DFT results

Rb2LiNiO4 in I-4 was studied in r2SCAN, where its largest site-resolved magnetic moment equals 2.10 Bohr magnetons, its magnetization equals 0.00 T and its energy gain of the FM state over the most stable alternative spin configuration equals -26 meV per magnetic atom.

Mn5Fe2S8 in Amm2 was studied in r2SCAN, where its largest site-resolved magnetic moment equals 4.16 Bohr magnetons, its magnetization equals 0.18 T and its energy gain of the FM state over the most stable alternative spin configuration equals -353 meV per magnetic atom.

Within r2SCAN+rVV10, CrTeI in I41md is found to have a largest site-resolved magnetic moment of 3.21 Bohr magnetons and a magnetization of 0.40 T.

CuPdF4 in P21 was studied in r2SCANh, where its largest site-resolved magnetic moment equals 1.40 Bohr magnetons, its magnetization equals 0.00 T and its energy gain of the FM state over the most stable alternative spin configuration equals -29 meV per magnetic atom.

Within r2SCAN+U, NiFeO(AsO4) in C2/c is found to have a largest site-resolved magnetic moment of 3.98 Bohr magnetons, a magnetization of 0.00 T and an energy gain of the FM state over the most stable alternative spin configuration of -58 meV per magnetic atom.

Within r2SCAN+U+rVV10, NaMnGe2O6 in C2/c is found to have a largest site-resolved magnetic moment of 3.36 Bohr magnetons, a magnetization of 0.41 T and an energy gain of the FM state over the most stable alternative spin configuration of 2 meV per magnetic atom. As measured, it has an ordered moment of 1.92 μB (for Mn, 3 K, neutron powder diffraction).

LuFe3Co2 in P6/mmm was studied in r2SCAN, where its largest site-resolved magnetic moment equals 2.81 Bohr magnetons, its magnetization equals 1.50 T, its modulus of the electron spin polarization P(E_F) equals 48 % and its energy gain of the FM state over the most stable alternative spin configuration equals 126 meV per magnetic atom.

Within r2SCAN+U, K2Co2O5 in R-3m is found to have a largest site-resolved magnetic moment of 2.76 Bohr magnetons, a magnetization of 0.00 T and an energy gain of the FM state over the most stable alternative spin configuration of -481.3 meV per magnetic atom.

K2Co(SeO4)2·2H2O in P-1 was studied in r2SCAN+U, where its largest site-resolved magnetic moment equals 2.64 Bohr magnetons, its magnetization equals 0.00 T and its energy gain of the FM state over the most stable alternative spin configuration equals -3 meV per magnetic atom.

K2FeIO6 in P-31c was studied in r2SCAN, where its largest site-resolved magnetic moment equals 3.91 Bohr magnetons, its magnetization equals 0.00 T and its energy gain of the FM state over the most stable alternative spin configuration equals -12 meV per magnetic atom.

Eu3PI3 in P21/m was studied in r2SCAN+rVV10 (remark: the magnetic order is undecided), where its largest site-resolved magnetic moment equals 6.85 Bohr magnetons, its magnetization equals 0.98 T, its modulus of the electron spin polarization P(E_F) equals 100 % and its energy gain of the FM state over the most stable alternative spin configuration equals 2 meV per magnetic atom.

Within PBE, Li4Ru7As6 in Im-3m is found to have a largest site-resolved magnetic moment of 0.62 Bohr magnetons, a magnetization of 0.19 T, a modulus of the electron spin polarization P(E_F) of 23 % and an energy gain of the FM state over the most stable alternative spin configuration of 22 meV per magnetic atom.

Within r2SCAN+U, Ca2FeClF6 in P4/mmm is found to have a largest site-resolved magnetic moment of 3.95 Bohr magnetons, a magnetization of 0.00 T and an energy gain of the FM state over the most stable alternative spin configuration of -138 meV per magnetic atom.

Within r2SCAN+U, LiWF4 in Cmmm is found to have a largest site-resolved magnetic moment of 1.48 Bohr magnetons, a magnetization of 0.48 T and an energy gain of the FM state over the most stable alternative spin configuration of 0.9 meV per magnetic atom.

Within PBE, CeCuAl in P-62m is found to have a largest site-resolved magnetic moment of 0.54 Bohr magnetons, a magnetization of 0.13 T, a modulus of the electron spin polarization P(E_F) of 67 % and an energy gain of the FM state over the most stable alternative spin configuration of 2 meV per magnetic atom.

LuZr4Pb3Se in P-31m was studied in r2SCAN, where its largest site-resolved magnetic moment equals 0.33 Bohr magnetons, its magnetization equals 0.03 T, its modulus of the electron spin polarization P(E_F) equals 25 % and its energy gain of the FM state over the most stable alternative spin configuration equals 3 meV per magnetic atom.